First-principles data

HfNi3 (R-3m) by r²SCAN+rVV10 => shear modulus μ 95 GPa, modulus of elasticity 248 GPa
rhombohedral La4Hf3O12 (R-3) by DFT-HSE06 => calculated electronic band gap 5.92 eV
MoPt2 (Immm), (110) surface by RPBE => surface energy per unit area 1.75 J/m2
tetragonal Tl24Hg7CdBr40 (I-4m2) by HSEsol => magnetization M 0.00 μ_B/atom
monoclinic AgCuGeSe3(010) slab (Cc) by DFT-r2SCAN => surface energy per unit area 0.34 J/m2
hexagonal Sc2SbTe(10-10) slab (P63/mmc) by DFT-r2SCAN => ΔE_ads of undissociated NH3 at the r²SCAN level -1.18 eV
orthorhombic silver metasilicate (P212121) by r²SCANh => V/N 13.4 A^3/atom [experimental value: volume = 13.35 Å³/atom (diffraction)]
hexagonal Y2Ni12P7 (P-6) by RPBE => Ead of H using RPBE -0.67 eV, RPBE adsorption energy difference E_ads(H) − E_ads(S) 1.23 eV
Sc10Ge3Sb3 (Amm2) by DFT-r2SCAN => V/N 21.5 A^3/atom
monoclinic CuGe2As3 (Cc) by DFT-r2SCAN => elongation of the equilibrium crystal habit 1, flatness of the Wulff construction 1.045, weighted surface energy of the Wulff shape 0.72 J/m2, E_form (5 nm NP) 0.060 eV per atom, sphericity of the Wulff shape 0.96
monoclinic GdNiO2 (C2/m) by DFT-HSE06 => maximum local magnetic moment 6.88 μB, saturation magnetization 0.00 T, magnetic energy difference ΔE = E_other − EFM (lowest-energy other order) -6 meV per magnetic atom
K2CdSnTe4 (I-42m) by DFT-r2SCAN => bulk modulus B0 18 GPa
monoclinic Ti3V3Ge5 (C2/m) by DFT-r2SCAN => ρ_calc 6.74 g cm⁻³, energy above the convex hull of competing phases -11 meV per atom, E_coh 4.91 eV per atom, DOS(EF) 0.43 per eV per atom
WSi (P213) by DFT-r2SCAN => bulk modulus B0 249 GPa
orthorhombic Ti2PtN (Cmcm) by DFT-r2SCAN => direction-averaged CLTE at 300 K (full QHA with r2SCAN) 7.8 ppm/K, absolute ratio of negative- to positive-Grüneisen mode contributions to thermal expansion at 300 K, calculated with r²SCAN 0.00 %
tetragonal Cu2AlBS4(102) slab (I-4) by r²SCAN+rVV10 => surface energy per unit area 0.77 J/m2